Computed values

| Crystal | Space group | System | Functional | Result | experimental value |
|---|---|---|---|---|---|
| MoP (molybdenum monophosphide) | #187 | -1% biaxial strain parallel to (10-10) | vdW-DF-cx | volume 14 Å^3/atom | unstrained MoP (P-6m2): volume 14.35 Å³/atom (diffraction) |
| tetragonal CaTiO3 | I4/mcm | - | PBEsol | calculated energy gap 2.3 eV | CaTiO3 (perovskite): band gap 3.5 eV (approximate value) |
| WMoSe4 | - | 2D form | WC | E_vac − E_CBM 3.7 eV | - |
| InP (indium monophosphide) | - | - | PBE | VRH shear modulus G 31.19 GPa; aggregate Young's modulus Y (VRH) 79.60 GPa; C11 86.51 GPa; C12 45.52 GPa; C44 41.34 GPa | shear modulus 34 GPa, Young's modulus 93.8 GPa (zincblende, isotropic polycrystal average), C11 102.2 GPa (zinc-blende, single crystal, 298 K, average of three measurements, ultrasound velocity), C12 57.6 GPa (cubic ZnS structure), C44 46 GPa |